Computed values

Calculations on RbCsO (F-43m, No. 216) (under biaxial strain of -1% in the (001) plane) with PBE yield a theoretical minimum direct band gap of 2.227 eV.

With HSE06@PBE, we obtain for ordered Ga0.5Al0.5N (Cm, No. 8) (uniaxially strained by +0.5% along [010]) a theoretical minimum direct band gap of 4.278 eV.

With GW (G₀W₀@PBE), we obtain for strontium hydride fluoride (SrHF) (F-43m, No. 216) (biaxially strained by +1.5% in the (001) plane, cell otherwise fixed) a theoretical minimum direct band gap of 7.573 eV.

Calculations on LaYO3 (P3m1) with PBE0 yield a theoretical minimum direct band gap of 6.733 eV.

With PBEsol, we obtain for ordered Cd0.5Zn0.5Se (P-4m2, No. 115) a theoretical minimum direct band gap of 0.736 eV. Experiment gives Cd0.5Zn0.5Se (alloy, F-43m) a band gap of 2.1 eV (experimental value quoted from Adachi's 2009 compilation).

With r2SCAN+D3(BJ)-ATM, we obtain for ordered In1.5Al0.5O3 (Cm, No. 8) a theoretical minimum direct band gap of 1.888 eV.

Calculations on ordered Ge0.25Si0.75 (Cm, No. 8) (uniaxially strained by +2% along [001]) with PBE0 yield a theoretical minimum direct band gap of 1.639 eV.

With HSE06@PBE, we obtain for K3Sb2Cl9 (P321) (-3% biaxial strain in the (0001) plane) a theoretical minimum direct band gap of 3.325 eV.